Crystal  Space group  System  measured  Functional  Remark  Result
Mg2CdZnTe2Se2  Pmm2  -  -  vdW-DF3-opt1  -  enthalpy of formation -0.76 eV/atom
Hg3Zn5S5Se3  P3m1  ε_biax = +2.4% in the (0001) plane  -  PET-OMAD-S (machine-learned potential)  -  volume 23.2 Å³/atom
Hf2TaSe2Te4  P3m1  -  -  r²SCAN+rVV10  -  theoretical density 8.070 g/cm3; average distance from each atom to its closest neighbor 2.780 Å; lattice parameter a 3.795 Å; cell parameter along the c axis 19.90 Å; mean Ta-site bond distance (CN = 6) 2.808 Å
ZrTa7  P4/mmm  -  -  HSE06  -  computed Eg 0.00 eV
Sn3Se4  Pbam  -  -  PBEsol  -  theoretical density 5.784 g/cm3; average distance from each atom to its closest neighbor 2.740 Å; lattice parameter a 8.138 Å; b lattice parameter 11.76 Å; cell parameter along the c axis 4.032 Å; mean first-shell distance at the Sn site 2.997 Å
La2AlSi2  Immm  -  -  vdW-DF-cx  -  D(E) averaged from about 0.2 eV below to about 0.2 eV above EF 0.762 states/eV per atom
Nb3IrPd2  P4/mmm  -  -  HSE06  -  incompressibility 226 GPa
IrAlO4  I41md  -  -  HSE06  without LO-TO splitting  highest-frequency Γ mode without LO–TO splitting 799 cm-1
MoPt2Co  P4/mmm  -  -  OFR2  -  volume 14.1 Å³/atom
ordered Ca2Si0.5Ge0.5  R-3m  -  -  r²SCAN  -  isotropic shear modulus μ (Hill approximation) 27.12 GPa; E_VRH 65.94 GPa; second-order elastic constant C11 73.01 GPa; second-order elastic constant C12 18.99 GPa; second-order elastic constant C13 24.02 GPa
NbMoN2  Pmc21  -  -  r²SCAN+D3(BJ)+SOC  -  enthalpy of formation -0.94 eV/atom
cubic perovskite strontium titanium oxide  -  -  refractive index = 2.49  HSE06+BSE  -  n at 589 nm including e–h interaction 2.521
InGa3P2As2  P3m1  at 4 GPa  -  WC  -  computed Eg 0.70 eV
Ti4SnGeAs2Te4  I-42m  at 1.5 GPa  -  HSE06+D3(BJ)  -  computed Eg 0.00 eV
BN (boron nitride)  Fmm2  -  BN (hexagonal (layered), P63/mmc): smallest direct gap = 6.42 eV (film, 300 K, photocurrent excitation spectroscopy)  evGW0@r²SCAN  -  computed minimum direct band gap 6.691 eV
LaZnSi  I41md  -  -  MACE-MPA-0 (machine-learned potential)  -  enthalpy of formation -0.66 eV/atom
CaZnGa2  R-3m  -  -  HSE06  -  Debye temperature ΘD from the average sound velocity 307.1 K
Pt2CuIn  P4/mmm  -  -  PBEsol  -  minimum optical phonon frequency ω_min at the Γ point (imaginary modes negative) 98.08 cm-1
Ga2Al2N3P  Cmm2  -  -  PBEsol  -  transverse sound velocity vt of the polycrystalline aggregate 4.400 km/s; Debye temperature ΘD from the average sound velocity 620.6 K
Ti2Pd2GeSi  R3m  +2.4% biaxial strain in the (0001) plane, other dimensions held  -  r²SCAN  doubtful  total (electronic + ionic) dielectric constant 26.2
Cs2Na3LiF6  C2  -  -  DD-r²SCANH  -  computed Eg 11.53 eV
ZrZnGa  C2/m  lattice fixed to that of ZrAuGa  -  r²SCAN  -  average distance from each atom to its closest neighbor 2.669 Å; mean Zn-site bond distance (CN = 10) 2.876 Å
Ba2CaS3  P-3m1  -  -  PBEsol  -  second-order elastic constant C33 82.93 GPa; second-order elastic constant C44 38.36 GPa; νH 0.261; longitudinal sound velocity vl (polycrystalline) 4.703 km/s; transverse sound velocity vt of the polycrystalline aggregate 2.673 km/s; Debye temperature ΘD from the average sound velocity 289.9 K
VPt  Pm-3m  -  VPt (P4/mmm): volume = 14.08 Å³/atom (diffraction)  r²SCAN  -  volume 15.1 Å³/atom
In4Al3P6As  Cm  -  -  r²SCAN  -  theoretical density 4.013 g/cm3; average distance from each atom to its closest neighbor 2.426 Å; lattice parameter a 13.45 Å; b lattice parameter 4.063 Å; cell parameter along the c axis 12.20 Å; lattice parameter β (conventional cell) 95.85 °
TiVW2  F-43m  -  -  rSCAN  -  D(E) averaged from about 0.2 eV below to about 0.2 eV above EF 1.279 states/eV per atom; avg. Fermi velocity vF 4.506 10⁵ m/s
MnNi2Zn4  R-3m  -  -  MACE-MPA-0 (machine-learned potential)  -  second-order elastic constant C44 30.91 GPa; νH 0.306; longitudinal sound velocity vl (polycrystalline) 4.349 km/s; transverse sound velocity vt of the polycrystalline aggregate 2.300 km/s; Debye temperature ΘD from the average sound velocity 322.6 K
LaCuAl2Ga  Fmm2  -  -  PBEsol  -  lattice parameter a 5.951 Å; b lattice parameter 5.972 Å; cell parameter along the c axis 10.61 Å; theoretical density 5.743 g/cm3; average distance from each atom to its closest neighbor 2.569 Å; average distance from Ga to its 4 nearest neighbors 2.613 Å
SnPb3S2Se2  Cm  -  -  AK13  doubtful: the cells may differ in a second way, such as a distortion that only some of them made, so their differences needn't come from the stated change  computed Eg 1.33 eV
YAu  Cmcm  -  -  r²SCAN  -  theoretical density 9.977 g/cm3; average distance from each atom to its closest neighbor 3.006 Å; lattice parameter a 3.750 Å; b lattice parameter 10.97 Å; cell parameter along the c axis 4.626 Å; mean Au-site bond distance (CN = 2) 3.005 Å
CsRbKSb  F-43m  -  -  HLE17  doubtful  hole effective mass mh* harmonically averaged over directions 1.006 mₑ
VW2C2N  Amm2  -  -  PET-OMAD-S (machine-learned potential)  without LO-TO splitting  highest-frequency Γ mode without LO–TO splitting 692 cm-1